Calculated properties

formula  symmetry  system  functional  remark  result  experimental value
ordered In$_{0.8}$Al$_{0.2}$P  Cm  -  HSE06  -  calculated largest spacing between adjacent energy levels near the Fermi level 1.824 eV; calculated energy separation between the highest filled and lowest empty states 1.824 eV  In0.8Al0.2P (P63mc): band gap = 1.8 eV (nanostructure, 300 K, broad cathodoluminescence peak assigned to the shell)
RuCuAl$_{2}$(110) surface  P4/mmm  slab thickness = 6.4 Å  PBE  doubtful: it includes the strain energy of another functional's geometry  γ$_{surf}$ 1.55 J m⁻²  -
Fe$_{3}$Sn(0001) surface  P6$_{3}$/mmc  slab thickness = 8.5 Å  PBE  -  D(E) averaged from about 0.2 eV below to about 0.2 eV above E$_{F}$ 0.714 states/eV per atom; spin polarization near the Fermi level -26.02 %; largest single-site spin moment (m$_{max}$) 2.379 Bohr magnetons  -
Ga$_{2}$Al$_{2}$SbAs$_{3}$  R3m  -  r²SCAN  doubtful: it includes the strain energy of another functional's geometry  formation energy from the elements -0.45 eV atom⁻¹  -
GaAlNAs  Pmm2  point defect C$_\text{N}$, 25% C doping  PBE+D3(BJ)  -  D(E) averaged from about 0.4 eV below to about 0.4 eV above E$_{F}$ 0.179 states/eV per atom  -
MnFe$_{5}$  C2/m  -  SevenNet-0 (machine-learned potential)  -  V/N 11.3 Å^3/atom  -
HfSiO$_{4}$(110) surface  F$\bar{4}$3m  slab thickness = 5.8 Å  PBEsol  -  ionisation energy 5.33 eV  -
MgSnBi₂  R3m  -  PBE  -  formation energy from the elements 0.01 eV atom⁻¹  -
Sc2CS  P3m1  (11-20) surface, 5.7 Å film  PBE  -  γ$_{surf}$ 0.86 J m⁻²  -
HfSn4S10  P-3m1  Sb substituting for S (site 3 of 5), 3.33% Sb  PBE+D3(BJ)  -  a-axis lattice constant 3.659 angstrom; c 29.17 angstrom; doped-site bond distance d$_{avg}$, averaged over the 3 nearest neighbours 2.922 angstrom; volume change per atom 1.005 %  -
CuPt-type In$_{0.5}$Ga$_{0.5}$As  -  point defect In$_\text{Ga}^{×}$, 28-atom supercell, elemental reference states  PBE  -  energy of formation 0.12 eV  -
TaWTe$_{4}$  P$\bar{6}$m2  -  LDA  doubtful: the average over energy may be far from the value at the Fermi level itself, and can even change the other way  D(E) averaged from about 0.4 eV below to about 0.4 eV above E$_{F}$ 0.454 states/eV per atom  -
Ni(111) surface  -  slab thickness = 9.9 Å  LDA  doubtful  total magnetic moment per atom 0.67 μ_B/atom  -
In$_{2}$AlPAs$_{2}$  Cm  -  PBE+D3(BJ)  doubtful: the result may owe much to the strain of another method's geometry  hole effective mass (harmonic mean over directions) 0.147 m0  -
NaCl-type YSe  -  point defect V$_\text{Y}^{×}$, Y-rich environment, 32 atoms per supercell  PBEsol  doubtful  energy of formation 0.95 eV  -
B1 PbSe  -  -  HSE06  -  calculated energy band gap 0.71 eV  band gap = 0.28 eV (cubic)
eta2-AlCu  C2/m  -  r²SCAN  -  V/N 13.7 Å^3/atom  volume = 14.03 Å³/atom (diffraction)
Pt$_{2}$SSe$_{2}$Te  -  point defect Ga$_\text{Pt}$ (next to 3 Se and 3 Te) in a sheet, substituted fraction x = 1/8  PBE+D3(BJ)  -  a-axis lattice constant 3.752 angstrom; distance between the outermost atomic planes 7.804 angstrom; doped-site bond distance d$_{avg}$, averaged over the 6 nearest neighbours 2.685 angstrom; ΔA$_{atom}$/A$_{atom}$ -0.985 %  -
rock-salt ZrC(001) surface  -  slab thickness = 7.0 Å  r²SCAN  -  ⟨d$_{NN}$⟩ 2.290 angstrom; geometric slab thickness excluding atomic radii 4.629 angstrom; shortest interatomic contact 2.266 angstrom  -
D03 Fe$_{3}$Al  -  point defect Mo$_\text{Fe}$ (next to 8 Fe), substituted fraction x = 1/24  rSCAN  doubtful  D(E) averaged from about 0.4 eV below to about 0.4 eV above E$_{F}$ 0.819 states/eV per atom; spin polarization near the Fermi level -50.75 %; total magnetization of the cell 53.51 Bohr magnetons; largest single-site spin moment (m$_{max}$) 2.610 Bohr magnetons  -
Hf3NiSi4  Pm  -  MS2  doubtful: it includes the strain energy of another functional's geometry  formation energy from the elements -0.46 eV atom⁻¹  -
MgGeN$_{2}$  R$\bar{3}$m  point defect Ag$_\text{Mg}$, substituted fraction x = 1/7  revTPSS  -  total magnetization of the cell 1 Bohr magnetons; largest single-site spin moment (m$_{max}$) 0.251 Bohr magnetons  -
Lu$_{2}$InSbO$_{6}$  R3  -  PBEsol  -  direction-averaged optical dielectric constant 5.385; n$_{∞}$ (orientational average) 2.321; birefringence Δn (n$_{e}$ − n$_{o}$) -0.086  -
Rh2SiGe  Pmc21  (010) surface, 6.4 Å film  PBEsol  -  γ$_{surf}$ 2.44 J m⁻²  -